Computed values

| Crystal | Symmetry | experiment | Functional | Result |
|---|---|---|---|---|
| tetragonal AgAuF$_4$ | I4/mcm | - | rev-vdW-DF2 | computed VBM–CBM gap 0.9 eV |
| tetragonal CaLi$_2$ | P4/mmm | CaLi2 (Fd-3m): volume = 28.94 Å³/atom (diffraction) | DFT (r2SCAN) | cell volume per atom 29 Å³/atom |
| orthorhombic MgS$_4$Tb$_2$ | Cmc2$_1$ | MgS4Tb2 (MnY2S4 type): density = 5.15 g/cm³ (X-ray) | DFT (r2SCAN) | D$_{calc}$ 5.13 g/cm³; energy above the convex hull of competing phases 16 meV per atom |
| monoclinic Fe$_3$O$_4$ | C2/m | Fe3O4 (magnetite, Fd-3m): density = 5.175 g/cm³ (specific gravity) | r2SCAN+U | D$_{calc}$ 5.08 g/cm³; energy above the convex hull of competing phases 19 meV per atom |
| monoclinic CoHMoNaO$_5$ | Cc | - | r2SCAN+U | D$_{calc}$ 3.86 g/cm³; energy above the convex hull of competing phases 31 meV per atom |
| rhombohedral Mn$_5$Sn$_2$Ta$_3$ | R$\bar{3}$m | - | DFT (r2SCAN) | heat of formation 0.0 eV atom⁻¹ |
| orthorhombic CuInK$_2$P$_2$ | Ibam | - | r2SCAN+rVV10 | net magnetization 0.0 μB/atom |
| hexagonal AlGe$_2$LiSr$_2$ | P$\bar{6}$m2 | - | DFT (r2SCAN) | heat of formation -0.5 eV atom⁻¹ |
| monoclinic Mn$_3$O$_{10}$S$_2$ | P2$_1$/c | - | DFT (r2SCAN) | heat of formation -1.7 eV atom⁻¹ |
| Be3MoN3 | P63/mmc | - | DFT (r2SCAN) | cell volume per atom 8 Å³/atom |
| trigonal Cs$_2$H$_6$RhRu | P$\bar{3}$m1 | - | DFT (r2SCAN) | heat of formation -0.2 eV atom⁻¹ |
| monoclinic BBe$_2$O$_7$PSr | Pc | - | DFT (r2SCAN) | heat of formation -2.9 eV atom⁻¹ |
| Cs2AuInCl6 | I4/mmm | - | hybrid DFT (HSE06) | computed VBM–CBM gap 2.0 eV |
| hexagonal P$_2$PaPt$_2$Th | P$\bar{6}$m2 | - | phonons alone in PBEsol, at 300 K | electron mean free path at 300 K 2.0 nm |
| hexagonal AlC$_2$Mn | P6$_3$/mmc | - | DFT (r2SCAN) | heat of formation 0.3 eV atom⁻¹ |
| SrZn2SbAs | P3m1 | - | DFT (r2SCAN) | cell volume per atom 25 Å³/atom |